Calculated properties

Within PBE+D3(BJ), Al4 S1 Se3 [P3m1, No. 156] ((0001) plane strained biaxially by -0.8%) is found to have a strain component in the direction normal to (0001) of 0.431 %.
4H-SiC [P63mc] (+2% biaxial strain in the (0001) plane) was studied in GW (G₀W₀@PBE), where its theoretical band gap equals 2.93 eV. In experiments on unstrained SiC (4H, P63mc), the band gap is 3.2 eV (scanning tunnelling spectroscopy).
Ba2InNbO6 [P4/mmm] was studied in HSE06@PBE, where its theoretical direct band gap equals 3.413 eV.
Within r2SCAN, hcp Ti is found to have a minimum optical phonon frequency ω$_{min}$ at the Γ point (imaginary modes negative) of 148.4 cm^-1.
Within HSE06, Cd1 Se2 Zn1 [P3m1, No. 156] ((0001) plane strained biaxially by +1.2%) is found to have a theoretical band gap of 1.68 eV. Experiment gives unstrained Cd1 Se2 Zn1 (alloy, F-43m) a band gap of 2.1 eV (experimental value quoted from Adachi's 2009 compilation).
B1 SrO was studied in revPBE+D3(BJ), where its bulk elastic modulus equals 88 GPa. Experiment gives it a bulk modulus of 88 GPa (ultrasonic pulse-echo).
Fe2 Ni1 Pd1 [P4/mmm, No. 123] ((001) plane strained biaxially by -1.5%) was studied in PBEsol, where its magnetization M equals 1.60 Bohr magnetons per atom.
Within SevenNet-l3i5 (machine-learned potential), HfZrGe2O8 [I-4m2] (-1.5% biaxial strain in the (001) plane) is found to have a total energy per atom referenced to zero strain of 5.867 meV atom⁻¹ and a mean in-plane stress σ$_{∥}$ (positive = tensile) of -5.360 GPa.
A two-dimensional (2D) nanosheet of Al5 In1 Se3 Te3 (biaxially strained in plane by +1%) was studied in r2SCAN, where its effective mass of electrons equals 0.31 m_e.
Within HSEsol, Pb2 S1 Se1 [P4/mmm, No. 123] (at 2 gigapascals) is found to have a theoretical direct band gap of 0.549 eV. Experimentally, PbS0.5Se0.5 (alloy, Fm-3m) at ambient pressure has a band gap of 0.33 eV (300 K).
Within PET-OMat-S (machine-learned potential), Al2 Nb1 Ni4 Ti1 [P4/mmm, No. 123] (remark: without LO-TO splitting) is found to have a highest-frequency Γ mode without LO–TO splitting of 326 cm^-1.
Within HSE06@PBE, tetragonal TlInTe2 [I4/mcm] is found to have a theoretical band gap of 1.04 eV. In the lab, it shows a band gap of 0.86 eV (indirect).